First-principles data

Nb3Mo2Co [P4/mmm]
functional: PBEsol
calculated band gap: 0.00 eV

Ti4TaCo3 [P4/mmm], under uniaxial strain of +1.6% in the [110] direction, other dimensions fixed
functional: r²SCAN+rVV10
density of states within about 0.2 eV of the Fermi level: 0.963 states/eV per atom
energy relative to the unstrained cell: 2.825 meV/atom
uniaxial stress, positive in tension: 4.142 GPa

theta-Al2O3, under 1.5 GPa pressure
functional: PBEsol
remark: without LO-TO splitting
highest zone-center phonon frequency: 826 cm⁻¹
observed: Al2O3 (corundum, R-3c) at ambient pressure: highest zone-centre phonon = 751 cm⁻¹ (ceramic, Raman backscattering)

paramontroseite VO2
functional: PBEsol+U
density of states within about 0.4 eV of the Fermi level: 0.112 states/eV per atom
spin polarisation near the Fermi level: 99.97 %
largest spin moment on one atom: 1.086 μB

PN2Br5 [P1]
functional: HSE06+D3(BJ)
mean electron effective mass: 1.41 electron masses

t-Se, under 2 GPa pressure
functional: rev-vdW-DF2
remark: without LO-TO splitting
highest zone-center phonon frequency: 195 cm⁻¹
observed: Se (trigonal, P3121) at ambient pressure: highest zone-centre phonon = 233 cm⁻¹ (vibrational spectroscopy)

ZnSbSe [Pmn21]
functional: PET-OMat-S (machine-learned potential)
remark: doubtful: it relaxed to a cell whose proportions differ from the given one's by over 8%
lowest optical phonon at the zone centre (negative if imaginary): 38.86 cm⁻¹

Li2GeO3 [Cmc21]
functional: HSE06
calculated band gap: 5.65 eV
observed: optical gap = 6.0 eV